Computed values

Task: estimate the DFT-PBEsol result for YSc$_{2}$In$_{2}$N$_{5}$ in R3m, rhombohedral (+0.75% uniaxial strain along [0001]).
Answer: average volume per atom 12 A^3/atom

Task: estimate the DFT-PBEsol result for Cu3Au-type ZrPt$_{3}$.
Answer: average volume per atom 16 A^3/atom
Experimentally, it has a volume of 15.88 Å³/atom (diffraction).

Task: estimate the DFT-PBEsol result for Hf4VCrN4 in Cm.
Answer: average volume per atom 12 A^3/atom

Task: estimate the PET-OMat-S (machine-learned potential) result for Ni$_{3}$Cu$_{2}$Zn$_{3}$ in Immm, orthorhombic (-3% biaxial strain in the (001) plane).
Answer: average volume per atom 12 A^3/atom

Task: estimate the r2SCAN+D4 result for C$_{14}$H$_{10}$N$_{2}$ in P2$_{1}$/c, monoclinic (at 2 GPa).
Answer: average volume per atom 8 A^3/atom
In experiments on C14H10N2 (P21/c) at ambient pressure, the volume is 9.51 Å³/atom (296 K, diffraction).

Q: What does DFT-r2SCAN give for Mn$_{4}$Si$_{7}$ in P$\bar{4}$c2, tetragonal (-0.8% uniaxial strain along [001])?
A: The average volume per atom is 12 A^3/atom.
Experiment gives unstrained Mn4Si7 (P-4c2) a volume of 12.16 Å³/atom (diffraction).

Q: What does HSE06+D3 give for COSe in R3m, rhombohedral (at 1 GPa)?
A: The average volume per atom is 22 A^3/atom.

Task: estimate the Stillinger-Weber (force field) result for wurtzite CdS in P6$_{3}$mc, hexagonal (-2% biaxial strain in the (10-10) plane).
Answer: average volume per atom 24 A^3/atom
Experimentally, unstrained CdS (P63mc) has a volume of 25.12 Å³/atom (diffraction).

Task: estimate the DFT (LDA) result for Hf$_{3}$Ir$_{2}$PdGaAl$_{2}$ in Amm2, orthorhombic.
Answer: average volume per atom 16 A^3/atom

Task: estimate the DFT-HSE06 result for BaZnCdGa$_{2}$ in Imm2, orthorhombic.
Answer: average volume per atom 24 A^3/atom

Task: estimate the DFT (LDA) result for In$_{3}$BP$_{4}$ in Amm2, orthorhombic.
Answer: average volume per atom 21 A^3/atom

Q: What does optB88-vdW give for Hf3MoS5Te3 in P3m1?
A: The average volume per atom is 24 A^3/atom.

Q: What does HSE06+D3(BJ) give for ordered MoPtS$_{2.5}$Te$_{1.5}$ in P3m1, trigonal?
A: The average volume per atom is 19 A^3/atom.

Q: What does MACE-MPA-0+D3(BJ) (machine-learned potential) give for C$_{3}$H$_{20}$Cl$_{2}$N$_{2}$O$_{5}$Pt in P$\bar{1}$, triclinic (at 1.5 GPa)?
A: The average volume per atom is 9 A^3/atom.
Experiment gives C3H20Cl2N2O5Pt (P-1) at ambient pressure a volume of 9.32 Å³/atom (150 K, diffraction).

Q: What does r2SCAN+rVV10 give for MnB$_{2}$GeO$_{6}$ in R$\bar{3}$, rhombohedral (spins ferromagnetic)?
A: The average volume per atom is 9 A^3/atom.

Q: What does DFT-r2SCAN give for MgPd$_{4}$Pt$_{4}$ in I4/mmm, tetragonal?
A: The average volume per atom is 15 A^3/atom.

Task: estimate the DFT (LDA) result for KLi$_{2}$IrH$_{6}$ in P$\bar{3}$m1, trigonal.
Answer: average volume per atom 13 A^3/atom

Q: What does DFT-r2SCAN give for Cs$_{2}$InBr$_{4}$Cl in I4mm, tetragonal?
A: The average volume per atom is 41 A^3/atom.

Q: What does PET-MAD-S 1.6 (machine-learned potential) give for Zr$_{3}$VC$_{3}$N in R3m, rhombohedral?
A: The average volume per atom is 12 A^3/atom.

Task: estimate the DFT-HSE06 result for NaUO$_{4}$ in R$\bar{3}$m, rhombohedral (+3.6% biaxial strain in the (0001) plane).
Answer: average volume per atom 14 A^3/atom
Measurements on unstrained NaUO4 (R-3m) find a volume of 13.28 Å³/atom (diffraction).

Task: estimate the DFT-r2SCAN result for Sc$_{3}$PBi$_{2}$ in P$\bar{3}$m1, trigonal.
Answer: average volume per atom 24 A^3/atom

Task: estimate the DFT-PBEsol result for TiSe in Pnma (-3.6% biaxial strain in the (001) plane).
Answer: average volume per atom 16 A^3/atom
In experiments on unstrained TiSe (Pnma), the volume is 17.56 Å³/atom (diffraction).

Task: estimate the DFT-r2SCAN result for infinite-layer SrCuO$_{2}$ in P4/mmm, tetragonal (-3.6% biaxial strain in the (100) plane).
Answer: average volume per atom 13 A^3/atom

Q: What does SevenNet-l3i5+D3(BJ) (machine-learned potential) give for CS2 in Pa-3?
A: The average volume per atom is 26 A^3/atom.